Simulation summary

Crystal, Space group, System, Method, Remark, Result, measured
Bi1 O4 S8 Sb7, "I4mm, tetragonal", -, r2SCAN+D3(BJ), doubtful: the gap is so narrow that the bands may be inverted, hole mass (harmonic mean over directions) 0.051 m_e, -
YNb2Pd9, I4/mmm, -, GGA-PBEsol, -, density of states within about 0.4 eV of the Fermi level 0.465 states/eV per atom, -
(100) Si1 Sn1 surface, "Pmna, orthorhombic", 6.3 Å thick hydrogen-passivated film, GGA-PBEsol, -, ionization potential 4.67 eV, -
Ca3Pd9B2Ge, P-3, "Sc substituting for Ca (12-fold site), 1 in 9", HSE, -, substitution energy -0.87 eV, -
Ti2PdN, R-3m, "(11-20) surface, 8.8 Å film", r2SCAN+D3(BJ), -, density of states within about 0.2 eV of the Fermi level 0.571 states/eV per atom, -
CaLaNiCu, Amm2, "(010) surface, 5.9 Å film", GGA-PBEsol, -, surface energy 1.07 J/m², -
Ti1 W7, "Im-3m, cubic", "Mg_Ti center, 1 out of 4", r2SCAN+SOC, doubtful: it includes the strain energy of another functional's geometry, substitution energy 2.68 eV, -
triclinic copper tungstate, -, -, HSEsol, not the ground state, theoretical gap between filled and empty levels 2.758 eV; largest spin moment on one atom 0.773 μB, ordered moment = 0.67 μB (for Cu)
thortveitite-type calcium pyroarsenate, -, "H_O center (site 1 of 3), 1 out of 21", HSE, doubtful: the cell's symmetry or starting geometry may have kept it from a lower structure, substitution energy 3.57 eV, -
(010) Be1 Br3 Cs1 surface, "Cmc2_1, orthorhombic", film thickness 21.4 Å, TM, "doubtful: the cells may differ in a second way, such as a distortion that only some of them made, so their differences needn't come from the stated change", electron affinity 1.83 eV, -
1T-palladium ditelluride, -, "B_Te center, 1 out of 18", DFT-LDA, doubtful: it includes the strain energy of another functional's geometry, substitution energy 3.06 eV, -
(110) Si4 Ti1 V1 surface, "F222, orthorhombic", film thickness 6.0 Å, r²SCAN, doubtful: it includes the strain energy of another functional's geometry, surface energy 2.40 J/m², -
Cd1 Ga2 Hf1 O6, "P-3m1, trigonal", -, HISS, -, theoretical band gap 3.62 eV, -
Ca1 N1 Pt1, "P4_2/mmc, tetragonal", "V_Ca^× center, 24-atom supercell, elemental reference states", GGA-PBEsol, -, defect formation energy 3.84 eV, -
Ba2 Ir1 Lu1 O6, "Fm-3m, cubic", "V_Ba^× center, 30-atom supercell, elemental reference states", r2SCAN+rVV10, doubtful: it includes the strain energy of another functional's geometry, defect formation energy 7.42 eV, -
Co1 Pd1 Ti1 Zr1, -, "(110)-oriented film, slab thickness of about 8 Å, indexed in the ordered cell, Co atoms nearest the surface replaced with Fe", r²SCAN, -, work function 3.88 eV, -
PbTe3, P4/nmm, "(100) surface, 13.4 Å film", r2SCAN+rVV10, -, density of states within about 0.2 eV of the Fermi level 0.142 states/eV per atom, -
As1 Ga3 P2, "Pmn2_1, orthorhombic", "P_i^× center, 24-atom supercell", PBEsol+D3(BJ), -, theoretical widest gap near the Fermi level 0.291 eV; theoretical gap between filled and empty levels 0.000 eV, -
Cd1 Pb1 S2, "P4/mmm, tetragonal", -, RPA@r2SCAN, -, energy of mixing from PbS and CdS in the Fm-3m structure 101.8 meV/atom, -
Ag1 Al3 Ti2, "R-3m, rhombohedral", -, DFT-LDA, -, density of states within about 0.4 eV of the Fermi level 0.922 states/eV per atom; largest spin moment on one atom 0.000 μB, -
Al1 As3 B1 Ga1, "Imm2, orthorhombic", "V_As^× center (next to 2 Al and 2 Ga), 54-atom supercell, elemental reference states", PBEsol+D3(BJ), doubtful: it includes the strain energy of another functional's geometry, defect formation energy 2.22 eV, -
Ag2Cr2SiS6, C2/m, -, r²SCAN, not the ground state, net moment 0.55 μB per atom, -
Br6 Cu2 Mo1, "R-3, rhombohedral", "2D sheet, thickness 1 layer", PBEsol+SOC, -, "density of states within about 0.2 eV of the Fermi level 0.569 states/eV per atom; largest spin moment on one atom 1.832 μB; largest orbital moment on one atom, in size 0.076 μB", -
In1 S1 Sb1, "C2/m, monoclinic", "2D sheet, thickness 1 layer", r2SCAN+D3(BJ), -, electron affinity 3.39 eV, -
BaCaGeS4, P21/m, "neutral Ge-on-Ca antisite, 56-atom cell, from the pure elements", DFT-LDA, doubtful: it includes the strain energy of another functional's geometry, defect formation energy 4.25 eV, -
Fe6 Ir1 V1, "P4/mmm, tetragonal", "Fe_V^× center, 32-atom supercell, elemental reference states", r²SCAN, doubtful, defect formation energy 0.26 eV, -
Pt1 Ta1, "Cmcm, orthorhombic", -, MACE-MPA-0 (machine-learned potential), -, energy of formation -0.55 eV per atom, -
Co1 V8, "I4/mmm, tetragonal", -, MACE-MPA-0 (machine-learned potential), -, volume 13.0 Å³ per atom, -
(010) Mg1 O3 Zn2 surface, "Cc, monoclinic", film thickness 4.8 Å, GGA-PBEsol, -, surface energy 1.24 J/m², -
Cu1 Y3 Zn2, "P4/mmm, tetragonal", -, r²SCAN, -, lattice constant a 3.518 Å; lattice constant c 10.67 Å; density 5.797 g/cm³; mean distance to the nearest neighbour 3.041 Å; shortest distance between two atoms 3.021 Å, -
chalcopyrite MgSnSb2, -, "In_Mg center, 1 out of 10", HSE, -, theoretical widest gap near the Fermi level 0.788 eV; theoretical gap between filled and empty levels 0.000 eV, -
C6 Cr23, "Fm-3m, cubic", "Ca_Cr center (12-fold site), 1 out of 23", r²SCAN, doubtful, substitution energy 2.52 eV, -